PET-OMat-S (machine-learned potential) gives Ag2InGaTe4 (I-4) (at 8 GPa) (remark: without LO-TO splitting) a top optical phonon of 230 cm⁻¹.

PET-OMat-S (machine-learned potential) gives HfMo3V4 (P4/mmm, tetragonal) (remark: without LO-TO splitting) a top optical phonon of 264 cm⁻¹.

PET-OMAD-S (machine-learned potential) predicts that Bi6Ga5In (P3m1, trigonal) (remark: without LO-TO splitting) has a top optical phonon of 173 cm⁻¹.

DFT (LDA) gives CaGaN3Sr2 (P4/mmm, tetragonal) (remark: without LO-TO splitting) a top optical phonon of 823 cm⁻¹.

DFT (LDA) gives tetradymite (Bi2STe2) (R-3m, rhombohedral) (uniaxially strained by -3% along [11-20], zero transverse strain) (remark: without LO-TO splitting) a top optical phonon of 205 cm⁻¹.

MACE-MPA-0 (machine-learned potential) predicts that BaBi2Ca2OSr (I4mm, tetragonal) (remark: without LO-TO splitting) has a top optical phonon of 279 cm⁻¹.

DFT-PBEsol gives La2PtCuZn4 (Amm2) (remark: without LO-TO splitting) a top optical phonon of 181 cm⁻¹.

PET-OMat-S (machine-learned potential) gives GaPZr2 (Cmcm, orthorhombic) (remark: without LO-TO splitting) a top optical phonon of 390 cm⁻¹.

rev-vdW-DF2 gives Pd2Si (Fm-3m, cubic) (remark: without LO-TO splitting) a top optical phonon of 316 cm⁻¹.

DFT (r2SCAN) predicts that YBiOS2 (Ima2) (remark: without LO-TO splitting) has a top optical phonon of 522 cm⁻¹.

Stillinger-Weber (force field) predicts that Cd4S3SeTe2Zn2 (C2, monoclinic) (remark: without LO-TO splitting) has a top optical phonon of 411 cm⁻¹.

PET-OMat-S (machine-learned potential) predicts that Cu4GeS6Sn (Cm, monoclinic) (biaxial ε_∥ = +3%, (100) plane) (remark: without LO-TO splitting) has a top optical phonon of 325 cm⁻¹.

In experiments on unstrained CO3Sr (Pnma), the highest zone-centre phonon is 1546 cm⁻¹ (298 K, Raman spectroscopy). DFT (r2SCAN) predicts that CO3Sr (R3m, rhombohedral) (+0.75% [0001] uniaxial strain) (remark: without LO-TO splitting) has a top optical phonon of 1437 cm⁻¹.

Experimentally, CuLaO2 (3-layer polytype, R-3m) has a highest zone-centre phonon of 652 cm⁻¹ (powder, Raman). r2SCAN+D3(BJ)-ATM gives CuLaO2 (P6_3/mmc, hexagonal) (remark: without LO-TO splitting) a top optical phonon of 715 cm⁻¹.

DFT-PBEsol gives GeMo2SiTa2 (P4mm, tetragonal) (remark: without LO-TO splitting) a top optical phonon of 394 cm⁻¹.

DFT (r2SCAN) predicts that CoIrNbRu (Pmmm, orthorhombic) (remark: without LO-TO splitting) has a top optical phonon of 207 cm⁻¹.

vdW-DF-cx predicts that Au2CdSe4Sn (I-42m, tetragonal) (remark: without LO-TO splitting) has a top optical phonon of 206 cm⁻¹.

DFT-PBEsol gives CN3Zr4 (R-3m, rhombohedral) (shear strain of +4.5% between the [0001] and [1-100] directions) (remark: without LO-TO splitting) a top optical phonon of 623 cm⁻¹.

PET-OMAD-S (machine-learned potential) predicts that Mg4SnTe5 (Immm, orthorhombic) (remark: without LO-TO splitting) has a top optical phonon of 222 cm⁻¹.

DFT-PBEsol predicts that Ga2MgSe3Te (P1, triclinic) (-0.75% [010] uniaxial strain) (remark: without LO-TO splitting) has a top optical phonon of 279 cm⁻¹.

SevenNet-0 (machine-learned potential) gives antiperovskite Cu3NZn (remark: without LO-TO splitting) a top optical phonon of 424 cm⁻¹.

Experiment gives ZnSiP2 (I-42d) a highest zone-centre phonon of 494 cm⁻¹ (optical phonon spectroscopy). DFT (r2SCAN) predicts that chalcopyrite ZnSiP2 (I-42d) (remark: without LO-TO splitting) has a top optical phonon of 487 cm⁻¹.

r2SCAN+rVV10 predicts that InS6Sb2Sc (R3m, rhombohedral) (remark: without LO-TO splitting) has a top optical phonon of 338 cm⁻¹.

SevenNet-l3i5 (machine-learned potential) predicts that Mg2SnSiAs4 (I-4) (remark: without LO-TO splitting) has a top optical phonon of 340 cm⁻¹.

DFT-PBEsol gives Cu3PTe4 (P-43m, cubic) (remark: without LO-TO splitting) a top optical phonon of 258 cm⁻¹.

rVV10 gives Ti3S5Se (R3) (on the lattice of Hf3S5Se) (remark: without LO-TO splitting) a top optical phonon of 284 cm⁻¹.

SG4 predicts that ordered In0.25Ga0.75P (P-43m, cubic) (at the lattice parameters of InGa3As4) (remark: without LO-TO splitting) has a top optical phonon of 313 cm⁻¹.

DFT-PBEsol gives As4Hg2SiSn (I-4, tetragonal) (biaxial ε_∥ = -1%, (001) plane) (remark: without LO-TO splitting) a top optical phonon of 361 cm⁻¹.

hybrid DFT (HSE06) predicts that AgCuSe4SiZn (I-4, tetragonal) (+1% equibiaxial strain in (100), other strain components zero) (remark: without LO-TO splitting) has a top optical phonon of 409 cm⁻¹.

DFT (r2SCAN) gives Be2SSe4Zn3 (R3m, rhombohedral) (at p = 2 GPa) (remark: without LO-TO splitting) a top optical phonon of 563 cm⁻¹.

DFT-PBEsol predicts that ordered ZnSe0.8Te0.2 (I-4m2, tetragonal) (biaxial ε_∥ = -2%, (100) plane) (remark: without LO-TO splitting) has a top optical phonon of 238 cm⁻¹.

PET-OMAD-S (machine-learned potential) predicts that ordered Sn0.5Si0.125Ge0.375 (R3m, rhombohedral) (remark: without LO-TO splitting) has a top optical phonon of 321 cm⁻¹.